InGa2BAsP3 (space group Cm) was studied in PET-OMat-S (machine-learned potential), where its aggregate compressional wave velocity V_P equals 5.465 km/s, its transverse sound velocity v_t of the polycrystalline aggregate equals 3.137 km/s and its θ_D from the mean sound velocity equals 380.7 K.
ordered Ca3In0.5Ga0.5O (space group Fm-3m, No. 225) (at 4 GPa) was studied in MACE-MPA-0 (machine-learned potential), where its atomic volume equals 21.5 Å³/atom.
LaSiZr (space group P4/nmm, No. 129) was studied in PET-OMAD-S (machine-learned potential), where its ΔH_f equals -0.60 eV atom⁻¹.
Within SCAN+rVV10, I6InNa2Y (space group R3, No. 146) is found to have an atomic volume of 39.9 Å³/atom.
Cu4MgSc (space group F-43m, No. 216) (under uniaxial strain of +2% in the [111] direction, other dimensions fixed) was studied in GGA-PBEsol, where its electronic density of states near the Fermi level (within about 0.2 eV) equals 0.535 states/eV per atom, its strain-induced change in total energy equals 3.693 meV/atom and its longitudinal stress in uniaxial tension (+) or compression (−) equals 4.034 GPa.
ordered In0.5Ga0.5S0.5Se0.5 (space group R3m, No. 160) was studied in vdW-DF-cx, where its ΔH_f equals -0.57 eV atom⁻¹.
Within PET-OMat-S (machine-learned potential), GaNTi2 (space group R-3m, No. 166) is found to have a compression modulus of 142 GPa. Measurements on GaNTi2 (P63/mmc) find a bulk modulus of 189 GPa (powder, synchrotron XRD in a diamond anvil cell to 50 GPa).
Al2As3B (space group I-4m2, No. 119) (under biaxial strain of +1.5% in the (001) plane) was studied in DSH, where its calculated VBM–CBM gap equals 1.54 eV.
Ti4Nb3 (space group R-3m) was studied in mBEEF, where its atomic volume equals 17.1 Å³/atom.
ordered Ta1.75Nb0.25Mo (space group I4/mmm, No. 139) was studied in SevenNet-l3i5 (machine-learned potential), where its G_H equals 32.51 GPa, its polycrystalline Young's modulus (Hill) equals 92.54 GPa, its maximum zone-centre vibrational frequency of the computational cell equals 195.5 cm^-1, its E_mix (ref. Ta2Mo and Nb2Mo, both P4/mmm) equals 8.697 meV/atom, its Hill-averaged Poisson ratio equals 0.423 and its aggregate compressional wave velocity V_P equals 4.191 km/s.
Cu3SrZn2 (space group P6/mmm, No. 191) (at the lattice parameters of SrRh3Zn2) was studied in AM05, where its electronic density of states near the Fermi level (within about 0.2 eV) equals 0.359 states/eV per atom.
Within PET-OMat-S (machine-learned potential), GePd5 (space group C2/m, No. 12) is found to have an atomic volume of 15.3 Å³/atom.
Within B3LYP, Rb2MgCl4 (space group I4/mmm) is found to have a calculated VBM–CBM gap of 6.55 eV.
Within HSE06+D3(BJ), I6MgPb2 (space group C2/m, No. 12) (+1.5% axial strain in the [010] direction) (remark: without LO-TO splitting) is found to have a highest optical phonon frequency at Γ of 218 cm^-1.
Within r²SCAN, wolframite-type ScTaO4 (space group P2/c) (-2% uniaxial strain along [010]) is found to have a lowest optical phonon frequency at Γ (imaginary shown as negative) of 116.1 cm^-1, an average ε_∞ of 4.679 and a direction-averaged n(0) of 2.163.
Within r²SCAN, Cu8F6S (space group R-3, No. 148) (remark: doubtful: two programs disagree under PBEsol) is found to have a length of lattice vector c of 10.33 Å.